Computed values

We ran PBEsol on Co2ZnSi (Cmmm) (remark: doubtful: it relaxed to a cell whose proportions differ from the given one's by over 8%) and found that its bulk modulus B_0 is 206 GPa.

When CsAuTeSe2 (C2/c) is calculated with PBEsol, the bulk modulus B_0 is 17 GPa.

When SrFe₂O₆ (#162) is calculated with PET-OMat-S (machine-learned potential), the bulk modulus B_0 is 94 GPa.

We ran r2SCAN+D3(BJ) on Bi₂Te₂O (#12) and found that its bulk modulus B_0 is 35 GPa.

When Mg₅LaAg₄ (#123) is calculated with PET-MAD-S 1.6 (machine-learned potential), the bulk modulus B_0 is 53 GPa.

We ran PBEsol on scheelite-type CaMoO4 (I41/a) and found that its bulk modulus B_0 is 82 GPa. As measured, CaMoO4 (I41/a) has a bulk modulus of 82 GPa (high-pressure X-ray diffraction).

We ran PBEsol on Sr₃NbAl₂O₉ (#164) and found that its bulk modulus B_0 is 172 GPa.

When Mo₂Co₃RhCu₂ (#21) is calculated with r2SCAN, the bulk modulus B_0 is 258 GPa.

When NbV₅C₄ (#83) is calculated with PBEsol, the bulk modulus B_0 is 296 GPa.

We ran MACE-MPA-0 (machine-learned potential) on Mg₃AgCu₂ (#123) and found that its bulk modulus B_0 is 63 GPa.

When MgTi2Pt2 (P4/mbm) is calculated with MACE-MPA-0 (machine-learned potential), the bulk modulus B_0 is 141 GPa.

When La₂Ir₂RhHg (#12) is calculated with PET-MAD-S 1.6 (machine-learned potential), the bulk modulus B_0 is 128 GPa.

We ran rVV10 on CrSeI (P21/m) and found that its bulk modulus B_0 is 27 GPa.

When YMn₃Al₃GaO₁₂ (#148) is calculated with HSE06 (remark: not the ground state), the bulk modulus B_0 is 230 GPa.

We ran SevenNet-0 (machine-learned potential) on Sc₃RhAl₃Sn₂ (#189) and found that its bulk modulus B_0 is 69 GPa.

When K₄SrCd₃Bi₄ (#121) is calculated with PBEsol, the bulk modulus B_0 is 20 GPa.